Simulation summary

Experimentally, BP (F-43m) has a Poisson's ratio of 0.19, a Vickers hardness of 33 GPa (indentation) and a Debye temperature of 980 K (sphalerite, approximate, low-temperature form). c-boron monophosphide was studied in AM05, where its isotropic Poisson ratio (VRH) equals 0.136, its empirical-model Hv equals 23.86 GPa, its polycrystalline longitudinal sound velocity equals 11.29 km s⁻¹, its aggregate shear-wave velocity VS equals 7.325 km s⁻¹ and its θD from elastic constants equals 1051 K.

Measurements on Ag (Fm-3m) find a Poisson's ratio of 0.367 (fcc), a longitudinal speed of sound of 3.63 km/s (ultrasonic), a transverse speed of sound of 1.61 km/s (isotropic) and a Debye temperature of 215 K (representative value). Within PBE, 3C-metallic silver is found to have an isotropic Poisson ratio (VRH) of 0.361, a polycrystalline longitudinal sound velocity of 3.574 km s⁻¹, an aggregate shear-wave velocity VS of 1.665 km s⁻¹ and a θD from elastic constants of 213.7 K.

Within rVV10, cubic TaTi₃C₄ (tantalum titanium carbide) [Pm3̄m, cubic] is found to have an isotropic Poisson ratio (VRH) of 0.205, a polycrystalline longitudinal sound velocity of 8.470 km s⁻¹, an aggregate shear-wave velocity VS of 5.158 km s⁻¹ and a θD from elastic constants of 771.5 K.

In the lab, BaSnO3 (Pm-3m) shows a Poisson's ratio of 0.22 (ceramic, 298 K, 95% dense, derived from measured E and G), a longitudinal speed of sound of 6373 m/s (cubic, ceramic, about 95% dense, ultrasonic pulse-echo), a transverse speed of sound of 3814 m/s (cubic, ceramic, about 95% dense, ultrasonic pulse-echo) and a Debye temperature of 522 K (cubic, ceramic, from elastic constants). Within LAK, cubic barium metastannate is found to have an isotropic Poisson ratio (VRH) of 0.236, a polycrystalline longitudinal sound velocity of 6.472 km s⁻¹, an aggregate shear-wave velocity VS of 3.806 km s⁻¹ and a θD from elastic constants of 516.5 K.

In experiments on SiO2 (P3121), the Poisson's ratio is 0.08 (quartz, isotropic mean value for mineral). alpha-quartz silicon(IV) oxide [P3₁21, trigonal] was studied in PBE (remark: doubtful), where its isotropic Poisson ratio (VRH) equals 0.036.

Measurements on unstrained PbSe (Fm-3m) find a transverse speed of sound of 1750 m/s (300 K, ultrasonic pulse-echo). Measurements on unstrained PbSe (NaCl type, Fm-3m) find a longitudinal speed of sound of 3220 m/s, or 3.22 km/s. Measurements on unstrained PbSe (cubic, Fm-3m) find a Debye temperature of 138 K (single crystal). Measurements on unstrained PbSe (rock salt, Fm-3m) find a Poisson's ratio of 0.29 (ultrasonic sound velocity). cubic lead monoselenide (PbSe) [Fm3̄m, cubic] (same cell size and shape as PbS) was studied in r2SCAN, where its isotropic Poisson ratio (VRH) equals 0.303, its polycrystalline longitudinal sound velocity equals 3.760 km s⁻¹, its aggregate shear-wave velocity VS equals 1.999 km s⁻¹ and its θD from elastic constants equals 222.6 K.

Within RPBE, elpasolite cesium lithium lanthanum chloride is found to have an isotropic Poisson ratio (VRH) of 0.307, a polycrystalline longitudinal sound velocity of 3.100 km s⁻¹, an aggregate shear-wave velocity VS of 1.634 km s⁻¹ and a θD from elastic constants of 168.7 K.

Measurements on Sn (Fd-3m) find a Debye temperature of 210 K (gray, calorimetric, low-temperature limit). Measurements on Sn (I41/amd) find a Vickers hardness of 0.0696 GPa (polycrystal, load 0.49 N, Vickers microhardness), a longitudinal speed of sound of 3.32 km/s (293 K, isotropic solid) and a transverse speed of sound of 1.67 km/s (polycrystal, 295 K). Measurements on Sn (beta (white tin), I41/amd) find a Poisson's ratio of 0.33. Within PBEsol, α-Sn [Fd-3m] is found to have an isotropic Poisson ratio (VRH) of 0.279, an empirical-model Hv of 3.280 GPa, a polycrystalline longitudinal sound velocity of 3.543 km s⁻¹, an aggregate shear-wave velocity VS of 1.962 km s⁻¹ and a θD from elastic constants of 199.0 K.